{"formula": "NbF5", "sg": "I4/m", "xc": "r2SCAN", "remark": "doubtful: it includes the strain energy of another functional's geometry", "ΔEf [eV/atom]": -3.28, "lab value": "NbF5 (MoF5 type, C2/m): formation enthalpy = -1814 kJ/mol"}
{"formula": "PbSiO3", "sg": "Cmcm", "xc": "PBE+D3", "remark": "doubtful: it includes the strain energy of another functional's geometry", "ΔEf [eV/atom]": -1.91, "lab value": "PbSiO3 (P2/c): formation enthalpy = -2.373 eV/atom (298.15 K, critical evaluation of thermochemical measurements)"}